According to EAM (force field), Ru has a cell volume per atom of 14 Å^3/atom. When Ru (P63/mmc) is measured, the volume is 13.57 Å³/atom (diffraction). According to PBEsol+D3, CrVO4-type InPO₄ (remark: doubtful: it relaxed to a cell whose proportions differ from the given one's by over 8%) has a cell volume per atom of 11 Å^3/atom. In experiments on it, the volume is 11.75 Å³/atom (diffraction). At the PET-OMAD-S (machine-learned potential) level, AlZr₂Au₃ (P4/mmm) shows a polycrystalline shear modulus in the Voigt-Reuss-Hill approximation of 32.30 GPa, an E_Hill of 89.67 GPa, a C11 of 142.5 GPa, a C12 of 129.7 GPa, a C13 of 116.6 GPa and a C33 of 198.2 GPa. At the r2SCAN+D3(BJ) level, In3Ga3SSe5 (Cm) shows a calculated band gap of 1.2 eV.